DFT results

Within HSE06 hybrid DFT, Ta6Ge2P (P-62m) is found to have a DOS near E_F (about ±0.2 eV) of 0.714 states/eV per atom. AuCoCu (P3m1) was studied in WC, where its DOS near E_F (about ±0.2 eV) equals 0.966 states/eV per atom, its average Fermi velocity equals 3.370 10⁵ m/s, its electron spin polarization in an energy window around E_F equals -68.86 % and its largest single-site spin moment (m_max) equals 1.688 Bohr magnetons. Within MVS, Cu3Au-type MnNi3 (+2% axial strain in the [110] direction) is found to have a DOS near E_F (about ±0.2 eV) of 0.731 states/eV per atom, an average Fermi velocity of 3.488 10⁵ m/s, an electron spin polarization in an energy window around E_F of -57.88 % and a largest single-site spin moment (m_max) of 3.569 Bohr magnetons. In experiments on unstrained MnNi3 (Pm-3m), the ordered moment is 3.5 μB (for Mn, roughly). Mo3Ru4V (P-6m2) was studied in vdW-DF-C09, where its DOS near E_F (about ±0.2 eV) equals 1.109 states/eV per atom, its electron spin polarization in an energy window around E_F equals -2.39 % and its largest single-site spin moment (m_max) equals 0.543 Bohr magnetons.